Q: What does HISS+SOC give for TiRu3 [Pm-3m, No. 221] (remark: without LO-TO splitting)?
A: The top zone-centre optical mode is 243 1/cm.

Q: What does HSE06 hybrid DFT give for Zn2HgSbI3 [Pm, No. 6]?
A: The V/N is 38.9 Å3/atom.

Q: What does vdW-DF2 give for SnZn3SSe3 [P3m1, No. 156]?
A: The directionally averaged hole effective mass (harmonic mean) is 0.427 mₑ.

Task: estimate the HSE06 hybrid DFT result for PbGeSi3 [R3m, No. 160].
Answer: calculated bandgap energy 0.00 eV

Q: What does r2SCAN meta-GGA give for ordered Cu2ZnSnSe0.5S3.5 [Pm, No. 6]?
A: The directionally averaged hole effective mass (harmonic mean) is 0.302 mₑ, the ω_max(Γ) of the simulation cell is 350.5 1/cm and the mixing energy relative to Cu2ZnSnS4 and Cu2ZnSnSe4 in the Pmn21 structure is 2.938 meV atom⁻¹.

Task: estimate the r2SCAN meta-GGA result for Ba2Mg2TeSe3 [Pm].
Answer: V/N 29.3 Å3/atom

Task: estimate the GAM result for MgSc2GeO6 [P-3m1] (-1.6% biaxial strain in the (0001) plane).
Answer: V/N 12.8 Å3/atom

Task: estimate the BEEF-vdW result for FeCuN [P4/nmm, No. 129] (at 4 GPa).
Answer: calculated bandgap energy 0.00 eV

Task: estimate the r2SCAN meta-GGA result for AlB2N3 [P6_3mc, No. 186] (-1.5% biaxial strain in the (0001) plane).
Answer: ΔE vs. the undeformed cell 8.110 meV atom⁻¹ and mean in-plane stress σ∥ (positive = tensile) -11.44 GPa

Task: estimate the HSEsol result for YIrAl [P-62m, No. 189].
Answer: calculated bandgap energy 0.00 eV

Q: What does r2SCAN meta-GGA give for ordered Cd0.5Zn0.5Te [P-4m2, No. 115]?
A: The lowest optical phonon frequency at Γ (imaginary shown as negative) is 32.67 1/cm.

Task: estimate the MS0 result for ordered Mg0.5Zn0.5La [Fm-3m, No. 225].
Answer: V/N 28.2 Å3/atom

Task: estimate the rVV10 result for GaAl3N3Sb [P3m1, No. 156] (remark: without LO-TO splitting).
Answer: top zone-centre optical mode 733 1/cm

Q: What does r²SCAN+D3(BJ) give for ordered BiSI0.5Cl0.5 [Pm, No. 6]?
A: The calculated density is 5.724 g/cc, the mean distance to the closest neighbouring atom is 2.836 angstrom, the average bond length from Cl to its 3 closest atoms is 2.923 angstrom and the average bond length from I to its 3 closest atoms is 3.222 angstrom.

Q: What does DFT-LDA give for SrZnNiSi2N [F222, No. 22]?
A: The electronic DOS in a window of about ±0.4 eV centered on the Fermi energy is 0.333 states/eV per atom.

Task: estimate the HSE06 hybrid DFT result for Co2Pt2NiAl [P4mm, No. 99].
Answer: calculated bandgap energy 0.00 eV

Task: estimate the DFT (PBEsol) result for ordered In0.2Al0.8Sb [Imm2, No. 44].
Answer: formation energy -0.10 eV per atom

Task: estimate the HISS result for WTe3Se8 [R-3m, No. 166].
Answer: electronic DOS in a window of about ±0.4 eV centered on the Fermi energy 0.277 states/eV per atom

Q: What does HSE06 hybrid DFT give for KAuCl2 [C2/m, No. 12]?
A: The calculated bandgap energy is 5.05 eV.

Task: estimate the MACE-MPA-0 (machine-learned potential) result for LiSrZnF6 [P312, No. 149] (+0.75% biaxial strain in the (0001) plane).
Answer: lowest optical phonon frequency at Γ (imaginary shown as negative) 85.32 1/cm

Task: estimate the rVV10 result for MgLa2SiO6 [C2/m, No. 12].
Answer: CBM effective mass 0.72 mₑ

Q: What does optB88-vdW give for trigonal Se [P3_121, No. 152] (-0.75% uniaxial strain along [1-100]) (remark: doubtful: it relaxed to a cell whose proportions differ from the given one's by over 8%)?
A: The calculated bandgap energy is 0.62 eV.
Experiment gives unstrained Se (hexagonal selenium, P3121) a band gap of 1.8 eV (quoted experimental value).

Q: What does HSE06 hybrid DFT give for ScZrNi4Ga2 [P-6m2, No. 187]?
A: The formation energy is -0.61 eV per atom.

Task: estimate the DFT-LDA result for LaZrCo2Ga2 [P-3m1, No. 164].
Answer: electronic DOS in a window of about ±0.2 eV centered on the Fermi energy 0.823 states/eV per atom